Calculated properties

Al2NP (P3m1), (11-20)-oriented surface, film thickness 7.0 Å; PBE+D3(BJ); electron affinity: 3.79 eV
NaCl-type silver monochloride, (001)-oriented surface, film thickness 13.6 Å; WC; electron affinity: 4.51 eV [lab value: AgCl (Fm-3m): electron affinity = 3 eV]
BiAlO3 (C2/m), (001)-oriented surface, film thickness 13.5 Å; PBE; electron affinity: 3.40 eV
orthorhombic bismuth triselenide, (100)-oriented surface, film thickness 11.7 Å; r²SCAN; electron affinity: 4.33 eV
In2PSb (P3m1), (11-20)-oriented surface, film thickness 8.9 Å; PBE; electron affinity: 3.96 eV
SnGeO4 (Cmmm), (010) surface, 9.8 Å film; LDA; electron affinity: 6.60 eV
In2Ga2AlP5 (R3m), (11-20)-oriented surface, film thickness 4.0 Å; LDA; electron affinity: 3.93 eV
Pb4SnSe5 (I4/mmm), (100)-oriented surface, film thickness 4.3 Å; PBE; electron affinity: 3.15 eV
ScAlN2, (11-20)-oriented film, around 8 Å thick, {110} surface in the parent cubic setting; PBEsol; electron affinity: 3.08 eV
CuPt-ordered InGaAs2 (R3m), (11-20)-oriented surface, film thickness 8.4 Å; HSEsol; electron affinity: 3.85 eV
GeCr2SiTe6 (R3), free-standing 2D crystal, 2L; LDA; electron affinity: 4.93 eV
Pb2SnSe3 (I4/mmm), (100)-oriented surface, film thickness 4.3 Å; r²SCAN; electron affinity: 3.32 eV
diamond (carbon), (110)-oriented surface, H-passivated thin film, t = 7.5 Å; HSE06@PBE; electron affinity: 0.82 eV
Zn2SSe (P3m1), (11-20)-oriented surface, film thickness 9.9 Å; revPBE+D3(BJ); electron affinity: 3.58 eV
CdZnCl4 (P2/m), free-standing 2D crystal, 2L; PBE; electron affinity: 3.92 eV
wurtzite cadmium(II) telluride, (11-20)-oriented surface, film thickness 6.9 Å; PBE+D3(BJ); electron affinity: 3.58 eV [lab value: CdTe (F-43m): electron affinity = 4.28 eV (p-type)]
4H-stannic sulfide (P6_3mc), free-standing 2D crystal, 1L; PBE; electron affinity: 5.50 eV [lab value: SnS2 (P-3m1): electron affinity = 4.2 eV]
WMoN2 (P3m1), (11-20)-oriented surface, film thickness 5.8 Å; PBEsol; electron affinity: 4.15 eV
WMoS3Te (Pm), free-standing 2D crystal, 1L; LDA (remark: doubtful); electron affinity: 4.61 eV
CdZnSeTe (R3m), (11-20)-oriented surface, film thickness 6.3 Å; PBE; electron affinity: 3.66 eV
w-aluminium nitride, (10-10)-oriented surface, film thickness 13.5 Å; PBE+D3(BJ); electron affinity: 2.99 eV [lab value: AlN (wurtzite, P63mc): electron affinity = 1.9 eV (298 K)]
α-gallium mononitride, (10-10)-oriented surface, film thickness 8.3 Å; PBEsol; electron affinity: 4.11 eV [lab value: electron affinity = 4.06 eV ((10-10) face, scanning tunnelling spectroscopy in vacuum)]
Ga8Se5S3, free-standing 2D crystal; PBEsol (remark: doubtful); electron affinity: 3.83 eV
strontianite (strontium carbonate) (Pnma), (001)-oriented surface, film thickness 16.8 Å; LAK; electron affinity: 0.39 eV
θ-aluminium oxide (C2/m), (100)-oriented surface, film thickness 17.4 Å; PBEsol; electron affinity: 2.42 eV [lab value: Al2O3 (phase not stated): electron affinity = 1.35 eV]
Hg3AsSe3SI (P6_3mc), free-standing 2D crystal, 1L; PBEsol+D3(BJ) (remark: doubtful); electron affinity: 3.66 eV
BAlP2 (R3m), (11-20)-oriented surface, film thickness 7.0 Å; PBE+D3; electron affinity: 4.57 eV
ferroelectric orthorhombic hafnium dioxide, (100)-oriented surface, film thickness 7.8 Å; r²SCAN; electron affinity: 2.84 eV [lab value: HfO2 (phase not stated): electron affinity = 2.5 eV]
ZrSnS4 (C2/m), free-standing 2D crystal, 1L; HSEsol; electron affinity: 6.21 eV
tin(II) oxide (SnO), free-standing 2D crystal; r²SCAN (remark: doubtful: it relaxed to a cell whose proportions differ from the given one's by over 8%); electron affinity: 2.77 eV
orthorhombic barium dihydride, (001)-oriented surface, film thickness 7.8 Å; PBEsol; electron affinity: 1.16 eV
rutile TiO2 (P42/mnm), (100) surface, 9.2 Å film; PBEsol; electron affinity: 5.24 eV [lab value: TiO2 (rutile, P42/mnm): electron affinity = 3.9 eV (approximate)]